We ran HSE06 on Ag2MgGeS4 (Fmm2) (remark: doubtful: it includes the strain energy of another functional's geometry) and found that its energy relative to the ordered I-4 structure is 18.63 meV/atom. When ZnHgSSe (Pmm2) (-3% biaxial strain in the (001) plane) is calculated with r2SCAN, the cell volume per atom is 23.7 Å³ per atom. When WNbAl6 (C2/m) is calculated with PET-OMat-S (machine-learned potential), the lowest optical phonon frequency at Γ (imaginary shown as negative) is 115.6 cm-1. We ran EAM (force field) on CsCl-type AuMg (+1.2% uniaxial strain along [001]) and found that its cell volume per atom is 19.1 Å³ per atom. In the lab, unstrained AuMg (Pm-3m) shows a volume of 17.31 Å³/atom (diffraction).